Simulation summary

At the rev-vdW-DF2 level, a 2D form of gallium telluride GaTe (in-plane εxx = εyy = +1.5%) shows a hole effective mass mh* harmonically averaged over directions of 1.552 mₑ, a total energy per atom referenced to zero strain of 3.518 meV atom⁻¹ and a mean in-plane stress (σxx + σyy)/2 (negative in compression) of 0.984 N/m.
According to MACE-MPA-0 (machine-learned potential), hexagonal barium sodium zinc germanide BaNaZn₂Ge₂ (P6̄m2, No. 187) (remark: doubtful: it relaxed to a cell whose proportions differ from the given one's by over 8%) has a second-order elastic constant C44 of 22.83 GPa.
At the PET-OMAD-S+D3(BJ) (machine-learned potential) level, trigonal cadmium selenide CdSe (P3₂21, No. 154) (remark: doubtful) shows a cell volume per atom of 21 Å^3/atom. Experiment gives CdSe (P63mc) a volume of 28.05 Å³/atom (diffraction).
At the PBEsol+U level, perovskite ZnGeO₃ (Pnma, No. 62) (remark: doubtful: it includes the strain energy of another functional's geometry) shows a total energy with respect to the R3c structure of 16.72 meV atom⁻¹.
At the PBEsol level, monoclinic ScInYGaN₄ (P2/m, No. 10) (ε_[100] = +1.6%, uniaxial) shows a cell volume per atom of 12 Å^3/atom.
According to PBE, rhombohedral KLiBrI (R3m, No. 160) (at 1.5 GPa) has a computed minimum direct band gap of 3.738 eV.
According to PBE, cubic Co-Ta compound CoTa₂ (Fm3̄m, No. 225) (lattice parameters set to CoCu₂ values) has a magnetic moment of 0.0 μ_B/atom.
At the PBEsol level, tetragonal W₃SeO₁₂ (P4mm, No. 99) (at 4 GPa) shows a unit-cell edge length a of 7.347 Å, a lattice constant c of 3.892 Å and a density ρ of 6.500 g/cm^3.
According to PBEsol, orthorhombic magnesium zinc oxide MgZn₂O₃ (Imm2, No. 44) (ε_[001] = +1.2%, uniaxial) (remark: without LO-TO splitting) has a top zone-centre optical mode of 535 cm⁻¹.
At the AM05 level, cubic Ca-Pb compound Ca₃Pb (Pm3̄m, No. 221) (remark: doubtful) shows a D(E) averaged from about 0.2 eV below to about 0.2 eV above EF of 0.293 states/eV per atom.
At the PET-OMat-S (machine-learned potential) level, Sn3GeO8 (C2/m) (-3% biaxial strain in the (001) plane) shows a total energy per atom referenced to zero strain of 19.79 meV atom⁻¹ and a half-trace of the in-plane stress tensor (compression negative) of -8.640 GPa.
According to MACE-MPA-0+D3(BJ) (machine-learned potential), cubic HfO₂ has a total energy with respect to the P21/c structure of 55.07 meV atom⁻¹.